First-principles data

Ag2Ru5 [I4/mmm, #139] / PBEsol / volume: 14.3 Å^3/atom
gallium monoxide [Immm, #71] / r2SCAN / volume: 13.5 Å^3/atom
TaCrC [P3m1, #156], +1.5% biaxial strain parallel to (11-20) / PBEsol / volume: 11.9 Å^3/atom
Cs2LaBiTe4 [P2/m] / vdW-DF-cx / volume: 41.6 Å^3/atom
GaAl2PAs2 [I-4m2, #119], -2% strain applied along the [001] axis / PBEsol / volume: 21.8 Å^3/atom
BiSb3S2Te4 [R3m, #160] / rVV10 / volume: 31.2 Å^3/atom
CaAg2La [Fm-3m, #225] / HSE06 / volume: 27.1 Å^3/atom
HfZrPt4Ni2 [I4/mmm] / SG4 / volume: 14.8 Å^3/atom
ZnNi2Cu3 [P6/mmm, #191] / PBEsol / volume: 12.4 Å^3/atom
ordered Hf0.5Zr0.5Cu [P4mm, #99] / rev-vdW-DF2 / volume: 17.2 Å^3/atom
Ga2Se3 [R-3c] / PBEsol / volume: 21.2 Å^3/atom; vs observed: Ga2Se3 (Cc): volume 24.56 Å³/atom (diffraction)
ordered In0.8Ga0.2As [Imm2, #44] / PET-OMAD-S+D3(BJ) (machine-learned potential) / volume: 26.2 Å^3/atom
Sc3S4 [I4/mmm, #139] / vdW-DF2 / volume: 21.1 Å^3/atom
Mo2IrRh [P4/mmm] / PBEsol / volume: 14.4 Å^3/atom
RhPdZnAl [P4mm, #99] / rSCAN / volume: 13.7 Å^3/atom
SrMgAl3 [I-4m2, #119] / PBEsol / volume: 23.1 Å^3/atom
Sr2Ca2Mg2P2BiSb [Cm] / OFR2 / volume: 28.2 Å^3/atom
LaAu5Zn [I-4m2, #119] / HSE06 / volume: 19.7 Å^3/atom
CoNi2Al3 [P-3m1, #164] / r2SCAN / volume: 11.6 Å^3/atom
Cr2CP2 [R-3m, #166] / rVV10 / volume: 11.3 Å^3/atom
rhombohedral antimony telluride [R-3m, #166] / HSE06+D3(BJ) / volume: 30.3 Å^3/atom; vs observed: volume 31.24 Å³/atom (diffraction)
SiO2 [P21/c], -0.75% biaxial strain in the (100) plane / PBEsol / volume: 14.7 Å^3/atom; vs observed: unstrained SiO2 (P3221): volume 13.03 Å³/atom (diffraction)
Zr3NbPd2 [P4/mmm, #123] / PBEsol / volume: 18.5 Å^3/atom
PdNiB2 [Pmn21, #31] / PET-OMat-S (machine-learned potential) / volume: 9.3 Å^3/atom